rVV10 gives C2BrNO [P-1] (at 1.5 GPa) a calculated Eg of 2.30 eV. WC predicts that Mg3STe2 [Imm2] has a calculated Eg of 1.87 eV. DFT-HSE06 predicts that SrLaAg2P2 [P-3m1] has a calculated Eg of 0.00 eV. B3LYP gives GaAl2N3 [I-4m2] a calculated minimum direct band gap of 5.096 eV. As measured, GaAl2N3 (alloy, P63mc) has a band gap of 4.87 eV (film, optical transmittance and reflectance). DFT-PBEsol gives Zr2Pt2GaBi [I-42d] (remark: doubtful) a static k value of 23.5. DFT-r2SCAN gives BaLaTe2 [R-3m] (-1% biaxial strain in the (0001) plane) a DOS within ~0.2 eV of EF of 0.505 states/eV per atom, an avg. Fermi velocity vF of 5.251 10⁵ m/s, a total energy per atom referenced to zero strain of 1.321 meV/atom and a ⟨σ∥⟩ (tension positive) of -0.574 GPa. AM05 gives CdTlAs3O6 [R3] a calculated minimum direct band gap of 2.774 eV. DFT-r2SCAN gives Li2CS3 [P21/m] (remark: doubtful) a me* of 1.12 m_0. DFT-PBEsol gives InGa3SbAs3 [Pm] a ΔHf of -0.21 eV/atom. rev-vdW-DF2 gives PdTe2 [P-3m1] (-2% uniaxial strain parallel to [11-20]) a volume per atom of 25.7 Å³ per atom. In the lab, unstrained PdTe2 (P-3m1) shows a volume of 23.90 Å³/atom (113 K, diffraction). PBEsol+SOC gives WMo4 [R-3m] a calculated Eg of 0.00 eV. DFT-HSE06 gives Zr2P2O [C2/m] ((100) biaxial strain, ε∥ = -3%, ε⊥ = 0) a DOS within ~0.2 eV of EF of 0.112 states/eV per atom, a total energy per atom referenced to zero strain of 29.56 meV/atom and a ⟨σ∥⟩ (tension positive) of -9.042 GPa. rMS-RPBEl gives Mg2Zr2Cd [I4/mmm] a volume per atom of 22.2 Å³ per atom. DFT-HSE06 gives CdO [Fm-3m] (biaxial ε∥ = +1.6%, (001) plane) (remark: without LO-TO splitting) a highest optical phonon frequency at Γ of 296 1/cm. Experimentally, unstrained CdO (rocksalt, Fm-3m) has a highest zone-centre phonon of 262 cm⁻¹ (infrared measurements). DFT-r2SCAN gives Zr3In2Si [P4/mmm] a volume per atom of 20.5 Å³ per atom. LAK predicts that LaAgPdIn [R3m] has a DOS within ~0.2 eV of EF of 0.747 states/eV per atom and an avg. Fermi velocity vF of 3.891 10⁵ m/s. optB86b-vdW predicts that Mn3Ir [Pm-3m] has a DOS within ~0.2 eV of EF of 1.464 states/eV per atom, an avg. Fermi velocity vF of 3.463 10⁵ m/s, a spin polarisation in the vicinity of the Fermi level of 7.95 % and a max. atomic spin moment ms of 0.447 μB. Measurements on Mn3Ir (phase not stated) find an ordered moment of 2.6 μB (for Mn). PET-OMAD-S (machine-learned potential) predicts that CdZn2SSe2 [Cm] has an incompressibility of 62 GPa. DFT-r2SCAN gives RbVCl3 [P63/mmc] (remark: not the ground state) a max. atomic spin moment ms of 2.611 μB. When it is measured, the ordered moment is 2.31 μB (for V, neutron diffraction). rVV10 predicts that D022 VNi3 [I4/mmm] has a DOS within ~0.4 eV of EF of 0.838 states/eV per atom. DFT-HSE06 gives CaPdZnGa2 [I-4m2] a DOS within ~0.2 eV of EF of 0.408 states/eV per atom. DFT-PBEsol gives Ba2SnPbO6 [Fm-3m] a ΘD (elastic) of 429.7 K. DFT-PBEsol predicts that SrCaCu2 [Amm2] has an intrinsic resistivity at 300 K of 12.3 μΩ·cm. PET-OMAD-S (machine-learned potential) predicts that La3SeS2 [P-3m1] has a Voigt–Reuss–Hill shear modulus of 21.41 GPa, a modulus of elasticity (Hill average) of 58.98 GPa, a second-order elastic constant C11 of 113.3 GPa, a second-order elastic constant C12 of 59.23 GPa, a second-order elastic constant C13 of 75.25 GPa and a second-order elastic constant C33 of 82.41 GPa.